| Crystal | Space group | Case | Functional | Remark | Result | experimental value |
|---|---|---|---|---|---|---|
| rhombohedral CdPtH₆ | R3̄ | at a pressure of 6 GPa | LDA | - | mean electron mass 0.41 m_e | - |
| Ti5Si3C | P63/mcm | +1% biaxial strain in the (0001) plane | PBEsol | - | volume 14 Å³/atom | - |
| Zn10SSe8Te | Cm | -3% biaxial strain in the (001) plane | PBEsol | doubtful | hole mass (harmonic mean over directions) 0.272 m_e | - |
| orthorhombic PdPtNi₂ | Pmm2 | in the FePtNi₂ lattice | PBEsol | - | density of states within about 0.2 eV of the Fermi level 1.641 states/eV per atom; mean Fermi velocity 2.075 10⁵ m/s; spin polarisation near the Fermi level -63.70 %; largest spin moment on one atom 0.751 μB | - |
| ScYTa2O8 | C2 | - | MACE-MPA-0 (machine-learned potential) | - | energy of formation -3.4 eV/atom | - |
| monoclinic SnGe₃S₄ | Pm | - | LDA | doubtful | mean electron mass 0.24 m_e | - |
| orthorhombic CrSnS₄ | Cmmm | - | PET-OMat-S (machine-learned potential) | - | lowest optical phonon at the zone centre (negative if imaginary) -162.8 cm⁻¹ | - |
| monoclinic CoNi₃GeSi₃ | Pm | - | PBEsol | doubtful: it includes the strain energy of another functional's geometry | energy of formation -0.5 eV/atom | - |
| rhombohedral TiTa₃NbC₅ | R3m | - | PBEsol | - | lattice constant a 3.126 Å; lattice constant c 38.23 Å; density 11.46 g/cm³; mean distance to the nearest neighbour 2.202 Å; shortest distance from Nb to its first shell of neighbours 2.223 Å; longest distance from Nb to its first shell of neighbours 2.229 Å | - |
| tetragonal BaNi₂GeSn | I4mm | - | r2SCAN | - | density of states within about 0.2 eV of the Fermi level 0.616 states/eV per atom | - |
| tetragonal KLaSn₂O₆ | P4/mmm | (110) in-plane biaxial strain of +2%, no out-of-plane cell relaxation | PBE | - | mean electron mass 0.17 m_e | - |
| Zn2SSe | P3m1 | -0.5% uniaxial strain along [0001] | PBEsol | - | volume 21 Å³/atom | - |
| trigonal Cd₄SSe₂Te | P3m1 | - | PBEsol | - | lattice constant a 4.332 Å; lattice constant c 14.16 Å; density 5.537 g/cm³; mean distance to the nearest neighbour 2.618 Å; shortest distance from Se to its first shell of neighbours 2.626 Å; longest distance from Se to its first shell of neighbours 2.650 Å | - |
| tetragonal Pb₂GaTaN₄ | P4mm | at a pressure of 9 GPa | HSE06@PBE | - | theoretical smallest direct gap 1.280 eV | - |
| monoclinic HfZr₂TiSi₄ | Pm | -2% [001] uniaxial strain | PBE | - | density of states within about 0.4 eV of the Fermi level 0.350 states/eV per atom; energy relative to the unstrained cell 5.805 meV/atom; uniaxial stress, positive in tension -5.506 GPa | - |
| cubic CsGeBr₃ | - | - | PBEsol | - | volume 33 Å³/atom | - |
| Mo4S7Se | P3m1 | -1.5% biaxial strain in the (0001) plane | PBE+D3(BJ) | - | theoretical band gap 0.7 eV | - |
| wurtzite GaN | P63mc | on the lattice of AlN | PBE | - | elastic constant C33 440.3 GPa; elastic constant C44 90.06 GPa; Poisson's ratio (Hill average) 0.322; longitudinal speed of sound in a polycrystal 7.796 km/s; transverse speed of sound in a polycrystal 3.994 km/s; elastic Debye temperature 605.0 K | unstrained GaN (P63mc): longitudinal speed of sound 7.8 km/s (from the single-crystal elastic constants), transverse speed of sound 4.444 km/s (single crystal, average of measured single-crystal elastic constants), Debye temperature 600 K (298 K); unstrained GaN (wurtzite, P63mc): C33 398 GPa (single crystal, bulk), C44 105 GPa, Poisson's ratio 0.23 |
| trigonal Zn₈S₅Se₃ | P3m1 | biaxially strained by -1% in the (0001) plane | Stillinger-Weber (force field) | - | volume 21 Å³/atom | - |
| cubic MnCo | Pm3̄m | biaxially strained by -3% in the (111) plane | LDA | - | net moment 1.9 μB/atom | - |
| In2Al2GaN5 | C2 | - | PET-OMat-S (machine-learned potential) | - | energy of formation -0.6 eV/atom | - |
| orthorhombic CdHgZnS₃ | Imm2 | shear strain of +6.75% between the [001] and [100] directions | PET-MAD-S 1.6 (machine-learned potential) | - | energy relative to the unstrained cell 9.687 meV/atom; shear stress 1.947 GPa | - |
| monoclinic Bi₂AuCuS₄ | Pm | biaxially strained by -1.5% in the (001) plane | PBEsol | - | lattice constant a 6.289 Å; lattice constant b 3.941 Å; lattice constant c 7.107 Å; density 7.604 g/cm³; mean distance to the nearest neighbour 2.442 Å; shortest distance from Bi to its first shell of neighbours 2.729 Å | - |
| rhombohedral LaYAl₂O₆ | R32 | ε = +1% along [0001], all other strain components zero | HSE06@PBE | - | theoretical smallest direct gap 6.758 eV | - |
| tetragonal RuCuAg | I4mm | - | PBEsol | - | volume 14 Å³/atom | - |
| monoclinic NbSb₂ | C2/m | biaxially strained by +0.8% in the (010) plane | PBEsol | - | volume 22 Å³/atom | unstrained NbSb2 (C2/m): volume 22.35 Å³/atom (diffraction) |
| monoclinic Sc₃CoBC₃ | Cm | ε = +1.5% along [100], all other strain components zero | LDA | - | density of states within about 0.2 eV of the Fermi level 0.436 states/eV per atom; energy relative to the unstrained cell 2.440 meV/atom; uniaxial stress, positive in tension 4.980 GPa | - |
| trigonal Ga₂AlP₂Sb | P3m1 | - | r2SCAN | - | density 4.206 g/cm³; mean distance to the nearest neighbour 2.406 Å; lattice constant a 4.017 Å; lattice constant c 9.893 Å; mean distance from the P site to its 4 nearest neighbours 2.413 Å | - |
| trigonal MgMnTe₂ | P3̄m1 | - | PET-OMat-S (machine-learned potential) | not the ground state | shear modulus (Hill average) 20.18 GPa; Young's modulus (Hill average) 52.97 GPa; elastic constant C11 76.86 GPa; elastic constant C12 34.25 GPa; elastic constant C13 30.66 GPa; elastic constant C33 78.63 GPa | - |
| cubic Rb₂AgBiCl₆ | Fm3̄m | - | PBEsol | - | theoretical band gap 1.5 eV | - |
| monoclinic W₃MoGe₃Si₅ | Cm | - | PBE | - | volume 14 Å³/atom | - |
| rhombohedral SnLa₂TiO₆ | R3̄ | - | MACE-MPA-0 (machine-learned potential) | - | volume 15 Å³/atom | - |